Simulation summary

## NbTi3Si2Ge2 in Pmm2
PET-OMAD-S (machine-learned potential) results
compression modulus: 142 GPa

## PtRuGeSi in Pmc21
MACE-MPA-0 (machine-learned potential) results
compression modulus: 162 GPa

## WO2 in P42/mnm, on the lattice of SnO2
DFT-PBE results
compression modulus: 168 GPa

## InS in P63/mmc
PET-OMAD-S+D3(BJ) (machine-learned potential) results
compression modulus: 37 GPa

## Cu2O in Pn-3m
DFT-PBE results
compression modulus: 113 GPa
lab value: bulk modulus = 111.96 GPa (298 K, adiabatic)

## HfZr3Si4O4 in I4mm
MACE-MPA-0 (machine-learned potential) results
compression modulus: 187 GPa

## antiperovskite Co3GaN, on the lattice of Cr3GaN
PET-OMat-S (machine-learned potential) results
compression modulus: 142 GPa

## Al4SbAs3 in Pmm2
PBE+D3(BJ) results
compression modulus: 67 GPa

## HfNb3O8 in Immm
MACE-MPA-0 (machine-learned potential) results
compression modulus: 224 GPa

## TaNbC2 in P-3m1
MACE-MPA-0 (machine-learned potential) results
compression modulus: 358 GPa

## ScInGa2O6 in P-3m1
DFT-PBE results
compression modulus: 173 GPa

## CoCu in P-6m2
DFT-PBEsol results
compression modulus: 192 GPa

## L12 Au3Ag in Pm-3m
EAM (force field) results
compression modulus: 156 GPa

## Ta4NbN5 in P-6m2
PET-MAD-S 1.6 (machine-learned potential) results
compression modulus: 269 GPa

## TiTaSi2 in P-6m2
PET-OMAD-S (machine-learned potential) results
compression modulus: 162 GPa

## Ga6PAs5 in P3m1
GFN1-xTB (tight binding) results
compression modulus: 58 GPa

## SnSiC2 in P3m1
DFT (LDA) results
compression modulus: 179 GPa

## In2GaSb2As in Imm2
DFT-PBEsol results
compression modulus: 49 GPa

## Ba2ZrPbO6 in P4/mmm
DFT-PBEsol results
compression modulus: 142 GPa

## TiWC in P3m1
DFT-PBEsol results
compression modulus: 257 GPa

## NaHgCl2 in P4/mmm
PET-OMat-S (machine-learned potential) results
compression modulus: 27 GPa

## YSc2In2N5 in R3m, R3m order with 12% unlike pairs
PET-OMat-S (machine-learned potential) results
compression modulus: 169 GPa

## NbTaSi4 in F222
PET-OMat-S (machine-learned potential) results
compression modulus: 177 GPa

## CaF2-type CoSi2
GFN1-xTB (tight binding) results
compression modulus: 174 GPa
lab value: CoSi2 (Fm-3m): bulk modulus = 158 GPa (298 K, 660 Å film on Si(100), from fitted C11 and C12, Brillouin scattering)

## β-CoAl
DFT (LDA) results
compression modulus: 211 GPa
lab value: bulk modulus = 162 GPa

## FeCoPtNi in Pmmm
EAM (force field) results
compression modulus: 185 GPa

## CsCl-type LiPb
DFT-PBE results
compression modulus: 33 GPa

## Li2BiSbO6 in P4/m
MACE-MPA-0 (machine-learned potential) results
compression modulus: 124 GPa

## MnTe in Fm-3m
DFT (r2SCAN) results
compression modulus: 53 GPa
lab value: MnTe (P63/mmc): bulk modulus = 54 GPa

## TaAs in I41md
DFT-PBE results
compression modulus: 176 GPa

## MgIn3 in Pm-3m
MACE-MPA-0 (machine-learned potential) results
compression modulus: 37 GPa

## inverse perovskite Ba3PbO in Pm-3m
SevenNet-l3i5 (machine-learned potential) results
compression modulus: 38 GPa